Calculated properties

1. orthorhombic Pb2CdF6 [Immm]: HSE06 theoretical E_g 5.19 eV
2. orthorhombic TlIn3Br4 [Pmmn]: DD-RSH-CAM with spin-orbit coupling theoretical E_g 1.85 eV
3. hexagonal Ba2Hg2InSn [P-6m2]: r²SCAN theoretical E_g 0.00 eV
4. cubic Cs2TeF6 [Fm-3m]: HSE06 theoretical E_g 5.42 eV
5. Ba2PbWO6 [R-3]: HSE06 theoretical E_g 3.07 eV
6. tetragonal Rb2PbF4 [I4/mmm]: HSE06 theoretical E_g 4.43 eV
7. rhombohedral BiSbSeS2 [R3m]: HSE06 theoretical E_g 1.12 eV
8. orthorhombic MgGeO3 [Pna2_1]: DD-r²SCANH with spin-orbit coupling theoretical E_g 6.34 eV [experiment: MgGeO3 (Pbca): optical gap 5.68 eV (polycrystal, 295 K, diffuse reflectance)]